Simulation summary

r²SCAN predicts that KTlIn₂Cl₄ (P2/m, monoclinic) (remark: without LO-TO splitting) has a highest optical phonon frequency at Γ of 152 cm^-1.

GGA-PBEsol gives Sc3AlN4 (I4/mmm) (at 2.5 GPa) (remark: without LO-TO splitting) a highest optical phonon frequency at Γ of 605 cm^-1.

GGA-PBEsol gives InCu (P6₃/mmc, hexagonal) (at 20 GPa) (remark: without LO-TO splitting) a highest optical phonon frequency at Γ of 332 cm^-1.

r²SCAN gives SrCaS2 (R-3m) (remark: without LO-TO splitting) a highest optical phonon frequency at Γ of 260 cm^-1.

HSE gives K2CaCdSb2 (P-4m2) (+2.4% uniaxial strain along [100], other dimensions held) (remark: without LO-TO splitting) a highest optical phonon frequency at Γ of 205 cm^-1.

PET-OMat-S (machine-learned potential) predicts that Ca₂AuPd (Fm-3m, cubic) (remark: without LO-TO splitting) has a highest optical phonon frequency at Γ of 202 cm^-1.

GAM predicts that tetragonal silver indium diselenide (-4.5% uniaxial strain along [110], other dimensions held) (remark: without LO-TO splitting) has a highest optical phonon frequency at Γ of 190 cm^-1. As measured, unstrained AgInSe2 (I-42d) has a highest zone-centre phonon of 219 cm⁻¹ (single crystal, polarised far-infrared reflectivity at room temperature).

r2SCAN+D3(BJ) gives SiBiSe₃ (P-31m, trigonal) (remark: without LO-TO splitting) a highest optical phonon frequency at Γ of 544 cm^-1.